Computed values

DFT-HSE06 gives Cs2SnBiAs (Pbam, #55) a computed direct gap Eg^dir of 1.11 eV.
DFT-HSE06 gives HSQ (P6mm, #183) a computed direct gap Eg^dir of 8.06 eV.
DFT-HSE06 predicts that Be(OH)F (Pna21, #33) has a computed direct gap Eg^dir of 9.08 eV.
DFT-HSE06 predicts that ordered Ga0.75Al0.25N (Pmm2, #25) has a computed direct gap Eg^dir of 3.54 eV, a density of 5.45 g/cm3 and a formation energy with respect to competing phases of 15 meV atom⁻¹. When Ga0.75Al0.25N (alloy, P63mc) is measured, the band gap is 3.95 eV (film, 106 nm, 300 K, spectroscopic ellipsometry).
DFT-HSE06 gives α-molybdenum ditelluride a computed direct gap Eg^dir of 1.49 eV. In the lab, it shows a smallest direct gap of 1.03 eV (room-temperature photoluminescence).
DFT-HSE06 predicts that Sr3LaSbTe3 (P4/mmm) has a computed direct gap Eg^dir of 0.51 eV.
DFT-HSE06 gives 3R-silver aluminum oxide a computed direct gap Eg^dir of 4.15 eV.
DFT-HSE06 predicts that Sc4OSe5 (C2/m, #12) has a computed direct gap Eg^dir of 1.38 eV.
DFT-HSE06 predicts that TlCuO (I-4m2, #119) has a computed direct gap Eg^dir of 1.69 eV.
DFT-HSE06 gives Zn2Si2O3(BO3)2 (P-4) a computed direct gap Eg^dir of 5.49 eV.
DFT-HSE06 gives rubidium tin bromide (Pmc21, #26) a computed direct gap Eg^dir of 1.76 eV.
PBE0 predicts that LaCd2SbO6 (R3, #146) has a computed direct gap Eg^dir of 4.04 eV and a density of 7.15 g/cm3.